Q: What does r2SCAN meta-GGA give for TiRhNa2O6 (space group R3)?
A: The mean atomic volume is 12.0 A^3/atom.

Q: What does r2SCAN+rVV10 give for Ba6(S3)(SH)2SF6 (space group P1)?
A: The mean atomic volume is 21.3 A^3/atom.

Task: estimate the r2SCAN meta-GGA result for MnGeP2 chalcopyrite.
Answer: mean atomic volume 20.6 A^3/atom

Q: What does r2SCAN meta-GGA give for LuSbTe (space group P4/nmm)?
A: The mean atomic volume is 27.1 A^3/atom.

Task: estimate the r2SCAN+rVV10 result for Rb2Ac2ZnTe5 (space group C2/m).
Answer: mean atomic volume 40.7 A^3/atom

Q: What does r2SCAN+rVV10 give for Eu2(SO4)F2 (space group C2/c)?
A: The mean atomic volume is 13.5 A^3/atom.

Q: What does r2SCAN+D4 give for SbAsO4 (space group C2/c)?
A: The mean atomic volume is 10.9 A^3/atom.
When SbAsO4 (P21/m) is measured, the volume is 14.65 Å³/atom (diffraction).

Task: estimate the r2SCAN+rVV10 result for Bi2Ge7Te10 (space group R3m).
Answer: mean atomic volume 29.0 A^3/atom

Q: What does DFT (PBE) give for ReNaO4 (space group P-1)?
A: The mean atomic volume is 24.7 A^3/atom.

Q: What does LAK give for Na5ZnSiP (space group Pmm2)?
A: The mean atomic volume is 20.9 A^3/atom.

Task: estimate the r2SCAN+rVV10 result for ZrPb2O4 (space group I4/mmm).
Answer: mean atomic volume 15.9 A^3/atom

Task: estimate the r2SCAN+rVV10 result for Hg3Tl2Se3S (space group C2).
Answer: mean atomic volume 27.2 A^3/atom

Q: What does HSE06 hybrid DFT give for Lu2O5Se (space group Cc)?
A: The mean atomic volume is 13.1 A^3/atom.

Q: What does r2SCAN meta-GGA give for Mn2BiYO6 (space group Pmc21)?
A: The mean atomic volume is 11.7 A^3/atom.

Task: estimate the r2SCAN meta-GGA result for Ni3InH (space group P63/mmc).
Answer: mean atomic volume 10.4 A^3/atom

Task: estimate the DFT (PBE) result for InKPo2 (space group I4/mcm).
Answer: mean atomic volume 38.5 A^3/atom

Task: estimate the r2SCAN+rVV10 result for InSiSe3 (space group R-3).
Answer: mean atomic volume 25.0 A^3/atom

Task: estimate the PBE0 result for Mg2K3F7 (space group I4/mmm).
Answer: mean atomic volume 14.1 A^3/atom

Q: What does HSE06 hybrid DFT give for HfNa3F7 (space group Cm)?
A: The mean atomic volume is 14.0 A^3/atom.

Q: What does r2SCAN+rVV10 give for Ba2Cs3SbBr4 (space group R-3m)?
A: The mean atomic volume is 44.7 A^3/atom.

Q: What does r2SCAN meta-GGA give for Ba2BN2H3 (space group I4mm)?
A: The mean atomic volume is 15.9 A^3/atom.

Task: estimate the DFT (PBE) result for CaCO3 (space group P321).
Answer: mean atomic volume 12.7 A^3/atom
In the lab, CaCO3 (R-3c) shows a volume of 12.27 Å³/atom (diffraction).

Q: What does vdW-DF-cx give for MgCl2 (space group Cmce)?
A: The mean atomic volume is 23.1 A^3/atom.
In the lab, MgCl2 (P-3m1) shows a volume of 22.68 Å³/atom (diffraction).

Q: What does r2SCAN meta-GGA give for Co3Ge (space group Fm-3m)?
A: The mean atomic volume is 11.3 A^3/atom.